First-principles data

HSE06@PBE run on GaAlO₃ [R3m, No. 160], uniaxial strain ∥ [11̄00]: -2% finished: theoretical smallest direct gap = 3.701 eV; vs measured: GaAlO3 (alloy, R-3c): band gap = 6.45 eV (film, XPS energy-loss onset)
GW (G₀W₀@LDA) run on tausonite (strontium titanium oxide), uniaxial strain ∥ [001]: -3% finished: theoretical smallest direct gap = 3.731 eV; vs measured: unstrained SrTiO3 (perovskite, Pm-3m): smallest direct gap = 3.75 eV (ellipsometry)
LDA run on sodium lutetium sulfide [R3̄m, No. 166], in the NaSmS₂ lattice finished: theoretical smallest direct gap = 3.063 eV
HSE06 run on CdZn3O4 [Pm], -3% biaxial strain in the (001) plane finished: theoretical smallest direct gap = 1.855 eV; vs measured: CdZn3O4 (alloy, P63mc): band gap = 2.46 eV (film, near-band-edge luminescence)
HSE06 run on Sr2ZrPbO6 [P4/mmm], on the lattice of Sr2TiPbO6 finished: theoretical smallest direct gap = 3.203 eV
rSCAN run on CdZnSi₄O₁₀ [Amm2, No. 38] finished: theoretical smallest direct gap = 3.955 eV
optB88-vdW run on SnGe7SSe7 [Pm], +1.5% uniaxial strain along [001], other dimensions held finished: theoretical smallest direct gap = 0.846 eV
GW (G₀W₀@PBE) run on TlSbI₄ [Cmmm, No. 65] finished: theoretical smallest direct gap = 1.305 eV
PBE0 run on ScAl₃N₄ [P4̄3m, No. 215] finished: theoretical smallest direct gap = 5.629 eV
HSE06@PBE run on Ga₂AlAs₃ [Imm2, No. 44], uniaxial strain ∥ [010]: +1.6% finished: theoretical smallest direct gap = 1.252 eV
GGA-PBEsol run on MgCdZn₆O₈ [Cm, No. 8], +1% isotropic strain within the (001) plane finished: theoretical smallest direct gap = 0.718 eV
GW (G₀W₀@PBEsol) run on magnesium metagermanate [P4mm, No. 99] finished: theoretical smallest direct gap = 4.377 eV; vs measured: MgGeO3 (Pbca): optical gap = 5.68 eV (polycrystal, 295 K, diffuse reflectance)